Computed values

BiSbSe2Te [R3m] | PBEsol+D3 (remark: without LO-TO splitting) | top zone-centre optical mode: 187 cm⁻¹ [measured: highest zone-centre phonon = 186.6 cm⁻¹ (5 K, polarised Raman scattering)]
Li [Fm-3m] | PET-MAD-S 1.6 (machine-learned potential) | G_VRH: 8.48 GPa | modulus of elasticity (Hill average): 21.15 GPa | relative total energy (R-3m phase taken as zero): -4.41 meV atom⁻¹ | VRH Poisson's ratio: 0.246 [measured: Li (bcc, Im-3m): shear modulus = 4.3 GPa, Young's modulus = 11.47 GPa (83 K); Li (cubic, Im-3m): Poisson's ratio = 0.3734 (298 K)]
zirconium(III) nitride [P63/mmc] | DFT-PBEsol (remark: doubtful) | average Fermi velocity: 4.758 10⁵ m/s
cubic lanthanum cobaltate [Pm-3m], at 3 GPa | DFT-PBEsol | net spin moment: 0.27 μB per atom [measured: LaCoO3 (phase not stated): saturation moment per atom = 0.14 μB (film, 10 K, epitaxially strained on LSAT(111))]